Simulation summary

compound  symmetry  method  remark  result  experimental value
Gd6Al9SiO23N  C2  DFT-HSE06  -  calculated minimum direct band gap 4.25 eV; calculated band gap with SOC 4.17 eV  -
KDySe2  R-3m  DFT-HSE06  4f levels left out  calculated minimum direct band gap 3.64 eV; calculated band gap with SOC 2.60 eV  -
Li2Gd4Bi8O19  C2  DFT-HSE06  -  calculated minimum direct band gap 3.24 eV  -
Ti3Nb2WO14  C2/m  DFT-HSE06  -  calculated minimum direct band gap 3.66 eV; calculated band gap with SOC 2.78 eV  -
KYO2  P63/mmc  DFT-HSE06  -  calculated minimum direct band gap 5.72 eV; calculated band gap with SOC 5.69 eV; D_calc 4.15 g/cm3; E_hull (compound itself excluded from the hull) -122 meV/atom  -
barium metatitanate  R-3  DFT-HSE06  -  calculated minimum direct band gap 5.29 eV; calculated band gap with SOC 5.26 eV; D_calc 5.40 g/cm3; E_hull (compound itself excluded from the hull) 121 meV/atom  BaTiO3 (P4mm): smallest direct gap 3.05 eV (298 K, optical absorption), band gap 3.2 eV (undoped); BaTiO3 (tetragonal, P4mm): density 6.02 g/cm³ (calculated from crystal structure)
Ba2TaAs3  C2/c  DFT-HSE06  -  calculated minimum direct band gap 0.97 eV  -
SrBiGe(OH)Se3  C2/m  DFT-HSE06  -  calculated minimum direct band gap 1.36 eV  -
SrCaInTaO6  Pc  DFT-HSE06  -  calculated minimum direct band gap 5.92 eV; calculated band gap with SOC 5.66 eV  -
Gd2Cr3O12  C2/c  DFT-HSE06  -  calculated minimum direct band gap 3.58 eV  -
NaBa2Nb5O15  P4bm  DFT-HSE06  -  calculated minimum direct band gap 4.17 eV; calculated band gap with SOC 4.12 eV; D_calc 5.31 g/cm3; E_hull (compound itself excluded from the hull) 13 meV/atom  NaBa2Nb5O15 (Cmm2): smallest direct gap 3.65 eV (single crystal, undoped polydomain crystal, grown from Na-poor composition, optical absorption), band gap 3.47 eV (single crystal, indirect, undoped polydomain crystal, grown from Na-poor composition, optical absorption); NaBa2Nb5O15 (phase not stated): density 5.41 g/cm³ (single crystal)
K5Li3Ba4Mg4H24  R3m  DFT-r2SCAN  -  calculated minimum direct band gap 3.00 eV  -
Mg11Al2O2(NH)2(CN2)9Cl2  P-3m1  DFT-HSE06  -  calculated minimum direct band gap 0.98 eV  -
Bi3Mn2SbSeS7  Cm  DFT-HSE06  -  calculated minimum direct band gap 2.13 eV  -
boron monoselenide  P-3m1  HSE06+D3  -  calculated minimum direct band gap 3.91 eV; calculated band gap with SOC 2.47 eV; D_calc 4.78 g/cm3; E_hull (compound itself excluded from the hull) 15 meV/atom  -
ordered Cs0.5K0.5Se  Pmc2_1  DFT-HSE06  -  calculated minimum direct band gap 2.32 eV; calculated band gap with SOC 2.22 eV  -
β-cadmium diphosphide  P4_32_12  DFT-HSE06  -  calculated minimum direct band gap 2.30 eV  band gap 2.06 eV (single crystal, 300 K)
ZnInGa2AsS4  P1  r2SCAN+rVV10  -  calculated minimum direct band gap 2.15 eV  -
double perovskite Sr2CaWO6  P2_1/c  PBE0  -  calculated minimum direct band gap 5.52 eV; D_calc 5.94 g/cm3; E_hull (compound itself excluded from the hull) -43 meV/atom  band gap 3.51 eV (double perovskite, powder, optical gap quoted from earlier work)
Li3Ga6N7  R-3m  DFT-HSE06  -  calculated minimum direct band gap 2.41 eV; calculated band gap with SOC 2.40 eV; D_calc 5.33 g/cm3; E_hull (compound itself excluded from the hull) 82 meV/atom  -
ordered Na0.5Li0.5F  Pnma  DFT-HSE06  -  calculated minimum direct band gap 8.94 eV  -
cristobalite-type boron arsenate  -  DFT-HSE06  -  calculated minimum direct band gap 7.30 eV  -
Tl2Ta2O7  Imma  DFT-HSE06  -  calculated minimum direct band gap 0.65 eV; calculated band gap with SOC 0.59 eV  -
BaAu2SnSe4  Pban  DFT-HSE06  -  calculated minimum direct band gap 2.02 eV; calculated band gap with SOC 1.89 eV  -
Ca4Bi2S7  R-3m  HSE06+D3  -  calculated minimum direct band gap 1.94 eV; calculated band gap with SOC 1.19 eV; D_calc 4.43 g/cm3; E_hull (compound itself excluded from the hull) 28 meV/atom  -
LiSiSe2  P-1  DFT-HSE06  -  calculated minimum direct band gap 2.61 eV; calculated band gap with SOC 2.55 eV  -
YSnF7  P21  DFT-HSE06  -  calculated minimum direct band gap 7.23 eV  -
rock-salt BaO  Fm-3m  DFT-HSE06  -  calculated minimum direct band gap 3.27 eV; calculated band gap with SOC 3.23 eV  smallest direct gap 3.98 eV (NaCl type, single crystal, 2 K, direct gap at X point), band gap 4.2 eV (single crystal)
Ge2MoO6  C2/m  DFT-HSE06  -  calculated minimum direct band gap 1.85 eV  -
CuGaSnSeS3  Pc  DFT-HSE06  -  calculated minimum direct band gap 2.05 eV; calculated band gap with SOC 2.02 eV; D_calc 4.31 g/cm3; E_hull (compound itself excluded from the hull) 40 meV/atom  -
MgSc2Te4  R-3m  DFT-HSE06  -  calculated minimum direct band gap 2.33 eV  -
Cs2BaCaH6  Fm-3m  DFT-HSE06  -  calculated minimum direct band gap 3.65 eV; calculated band gap with SOC 3.64 eV  -